According to DFT-PBEsol, Co2Fe4Ni3 in C2/m, no. 12 has a mean bond length between the Fe site and its 12 nearest neighbours of 2.483 angstrom.
According to PBEsol+SOC, Ba2CdReO6 in Fm-3m, no. 225 has a density of states N(E) averaged over approximately EF ± 0.2 eV of 0.513 states/eV per atom, a max. atomic spin moment ms of 0.608 μB and a largest absolute orbital contribution to an atom's magnetic moment of 0.230 μB.
At the DFT-r2SCAN level, CsCl-type TlBr shows a theoretical smallest valence-to-conduction band gap at the same k-point of 2.333 eV. In the lab, it shows a smallest direct gap of 3.02 eV.
At the DFT-PBEsol level, W4GeC in P2/c, no. 13 shows a volume of 15.2 Å^3/atom.
According to DFT-r2SCAN, PdCu in R-3m, no. 166 (at 6 GPa) has a volume of 13.0 Å^3/atom. In the lab, PdCu (Pm-3m) at ambient pressure shows a volume of 13.34 Å³/atom (diffraction).
According to TASK, cinnabar-type HgSe in P3221 (+1.2% shear strain between [11-20] and [1-100]) has an average electron effective mass of 0.45 m₀. As measured, unstrained HgSe (zinc blende, F-43m) has an electron mass of 0.03 m_e.
According to DFT-PBEsol, Cd4Sn4Se7Te in Pmm2, no. 25 (constrained to the Cd4Zn4Se7Te lattice) has a nearest-neighbor distance averaged over all atoms of 2.634 angstrom and a mean bond length between the Sn site and its 4 nearest neighbours of 2.773 angstrom.
At the DFT-HSE06 level, Ni3Fe in Pmmn, no. 59 (-1% equibiaxial strain in (001)) shows a density of states N(E) averaged over approximately EF ± 0.2 eV of 0.287 states/eV per atom, a spin polarization around the Fermi energy of -23.74 % and a max. atomic spin moment ms of 3.385 μB. When unstrained Ni3Fe (Cu3Au type (L1_2), Pm-3m) is measured, the ordered moment is 2.97 μB (for Fe, 298 K, neutron diffraction and magnetization).
According to DFT-PBEsol, antiperovskite Ti3InN (uniaxial strain ε = -2.4% along [001]) has a theoretical E_gap of 0.00 eV.
According to DFT-r2SCAN, CsMg2Hg2As3 in Pmmm, no. 47 has a formation energy from the elements of -0.47 eV atom⁻¹.
At the SevenNet-l3i5 (machine-learned potential) level, K2NaGeOF5 in I4mm, no. 107 shows a bulk modulus of 37 GPa.
At the MACE-MPA-0 (machine-learned potential) level, Ta2GaC MAX phase in P63/mmc, no. 194 (+2.25% [1-100] uniaxial strain, lateral dimensions fixed) shows a strain-induced change in total energy of 7.464 meV per atom and a σ (uniaxial, tension positive) of 7.236 GPa.
According to HSE06+D3, SnF4 in C2/c, no. 15 (at 2 GPa) (remark: without LO-TO splitting) has a highest optical phonon frequency at Γ of 562 cm⁻¹.
According to HISS, Mn4Si7 in P-4c2 (+1.6% uniaxial strain along [001], other dimensions held) has a theoretical smallest valence-to-conduction band gap at the same k-point of 1.443 eV. Experiment gives Mn4Si7 (P-4c2) a smallest direct gap of 0.9 eV (film, optical absorption).
At the MS1 level, RaPbCl6 in R-3, no. 148 (remark: doubtful) shows an average electron effective mass of 0.69 m₀.
According to DFT-PBEsol, Pd4AuCuSn4 in Pm (+3.6% uniaxial strain along [010], other dimensions held) has a density of states N(E) averaged over approximately EF ± 0.2 eV of 0.373 states/eV per atom, a strain-induced change in total energy of 11.83 meV per atom and a σ (uniaxial, tension positive) of 5.386 GPa.
At the revPBE0 level, Ag2FeCuP2O8 in P-4, no. 81 (uniaxial strain ε = -1.5% along [001]) (remark: doubtful: it relaxed to a cell whose proportions differ from the given one's by over 8%) shows a magnetic moment of 0.36 μB/atom.
At the DFT-HSE06 level, CeCO in C2/m, no. 12 shows a theoretical E_gap of 0.00 eV.
According to DFT-HSE06, SrGaAlS4 in P4/nbm has an a of 7.491 angstrom, a c lattice constant of 5.957 angstrom, a D_calc of 3.105 g/cm³ and a nearest-neighbor distance averaged over all atoms of 2.388 angstrom.
At the rVV10 level, C22H18Cl2N2Pd in P-1, no. 2 (remark: without LO-TO splitting) shows a highest optical phonon frequency at Γ of 3122 cm⁻¹.
At the r2SCAN+D3(BJ) level, Ta4SeS11 in Pm, no. 6 (+1% equibiaxial strain in (010)) shows a strain-induced change in total energy of 1.403 meV per atom and an avg. in-plane stress (+ = tension) of 1.205 GPa.
According to DFT-PBEsol, Mn2AlPt in P4/mmm (remark: not the ground state) has a density of states N(E) averaged over approximately EF ± 0.2 eV of 0.787 states/eV per atom, a ⟨vF⟩ of 3.455 10⁵ m/s, a spin polarization around the Fermi energy of -0.02 %, a Hill shear modulus of 83.41 GPa, a VRH-averaged elastic modulus E of 217.0 GPa and a single-crystal elastic constant C11 of 234.5 GPa.
According to rVV10, WCo7 in Fm-3m, no. 225 has a magnetic moment of 1.01 μB/atom.
According to DFT-PBEsol, Mg5ZnSe3Te3 in P3m1, no. 156 has a volume of 28.8 Å^3/atom.